First-principles data

In experiments on unstrained CuSiO3 (dehydrated dioptase, R-3), the band gap is 3.52 eV (powder, 300 K, UV-VIS reflectance).
Task: estimate the RS-DDH result for CuSiO₃ (space group Pmma) (-0.5% biaxial strain in the (001) plane) (remark: not the ground state).
Answer: theoretical Eg 4.67 eV

Q: What does r2SCAN0 give for Ba₃OTe₂ (space group P3̄m1)?
A: The theoretical direct gap Eg,dir is 3.326 eV.

Q: What does rVV10 give for Zr2SSeTe2 (space group P3m1) (at 1 GPa)?
A: The D(E) averaged from about 0.2 eV below to about 0.2 eV above EF is 0.249 states/eV per atom.

Q: What does B1WC give for CdAsP (space group I2₁2₁2₁)?
A: The theoretical Eg is 1.26 eV.

Q: What does PET-OMAD-S (machine-learned potential) give for ZnMoPt₆ (space group P4/mmm)?
A: The atomic volume is 14.7 Å3/atom.

Q: What does r2SCAN give for CSi₁₁ (space group Pmm2)?
A: The G_VRH is 75.32 GPa, the E_VRH is 182.3 GPa, the ν_VRH is 0.210, the theoretical Vickers hardness (Hv, empirical model) is 11.37 GPa, the aggregate compressional wave velocity VP is 9.175 km/s and the isotropic aggregate VS is 5.559 km/s.

Task: estimate the HSE06 result for Sc3AgGa5 (space group P-62m).
Answer: atomic volume 18.0 Å3/atom

Task: estimate the LC-ωPBE result for Li₂Pb₂S₃ (space group C2/m).
Answer: theoretical direct gap Eg,dir 5.940 eV, G_VRH 19.94 GPa, E_VRH 48.96 GPa, ν_VRH 0.228, aggregate compressional wave velocity VP 3.202 km/s and isotropic aggregate VS 1.901 km/s

Task: estimate the MS-PBEl result for AgBSiO₄ (space group I4̄) (remark: doubtful).
Answer: hole effective mass mh* harmonically averaged over directions 3.661 mₑ

Task: estimate the PBEsol result for Sc2Se3 (space group Immm) (-0.5% uniaxial strain along [010]) (remark: without LO-TO splitting).
Answer: highest phonon wavenumber at q = 0 (without LO–TO splitting) 277 cm^-1

Task: estimate the rVV10 result for TaWS₂Se₂ (space group P3m1) (+2% biaxial strain in the (0001) plane) (remark: without LO-TO splitting).
Answer: highest phonon wavenumber at q = 0 (without LO–TO splitting) 374 cm^-1

Q: What does r2SCAN+D3(BJ) give for Rb₂LiAgThO₄ (space group Cm)?
A: The atomic volume is 17.3 Å3/atom.

Task: estimate the rMS-RPBEl result for Nb4Ta4SiGe3 (space group Amm2).
Answer: theoretical Eg 0.00 eV

Task: estimate the PBEsol result for Cs₂Ti₂O₅ (space group C2/m).
Answer: atomic volume 17.6 Å3/atom

Task: estimate the PET-OMat-S (machine-learned potential) result for V₉TiRe₂ (space group Cmmm).
Answer: atomic volume 13.8 Å3/atom

Task: estimate the HSE06 result for Sr₃CaSn₂O₈ (space group Pm).
Answer: G_VRH 58.63 GPa, E_VRH 151.0 GPa, frequency of the highest optical mode at Γ in the computed cell 615.8 cm^-1, ΔE_mix vs. Pbam Ca₂SnO₄ and Pbam Sr₂SnO₄ 6.314 meV/atom, ν_VRH 0.287 and aggregate compressional wave velocity VP 5.958 km/s

Experimentally, NiSi (Pnma) has a formation enthalpy of -89.9 kJ/mol (298 K).
Task: estimate the SevenNet-l3i5 (machine-learned potential) result for NiSi (space group P4/nmm).
Answer: formation enthalpy -0.46 eV/atom

Task: estimate the vdW-DF3-opt2 result for ZnCdGeSiAs₄ (space group I4̄).
Answer: theoretical Eg 0.00 eV

Task: estimate the B1WC result for Ba3Bi2O5Se (space group P4/mmm).
Answer: theoretical direct gap Eg,dir 1.066 eV

Task: estimate the PET-OMat-S (machine-learned potential) result for In₃Ga₂Tl₂P₇ (space group R3m).
Answer: second-order elastic constant C44 27.81 GPa, ν_VRH 0.268, aggregate compressional wave velocity VP 4.376 km/s, isotropic aggregate VS 2.464 km/s and Debye temperature from elastic wave velocities 277.8 K

Q: What does PET-OMAD-S (machine-learned potential) give for Mg₄SSe₃ (space group Pm3̄m) (-1.6% uniaxial strain along [110])?
A: The atomic volume is 19.4 Å3/atom.

Q: What does PET-OMAD-S (machine-learned potential) give for PtBiTe (space group Pmn21) (+2.4% uniaxial strain along [001], other dimensions held) (remark: without LO-TO splitting)?
A: The highest phonon wavenumber at q = 0 (without LO–TO splitting) is 152 cm^-1.

Q: What does r2SCAN+D3(BJ) give for Sb₄Se₄Br₃Cl (space group P3m1)?
A: The hole effective mass mh* harmonically averaged over directions is 0.878 mₑ, the frequency of the highest optical mode at Γ in the computed cell is 217.2 cm^-1 and the ΔE_mix vs. P3m1 SbSeCl and P3m1 SbSeBr is 0.942 meV/atom.

Q: What does HSE06 give for CaPbTe₂ (space group P4/mmm) (on the lattice of CaSnTe2)?
A: The avg. NN distance rNN is 3.187 Å and the Pb-site bond length averaged over the 6 nearest neighbours is 3.189 Å.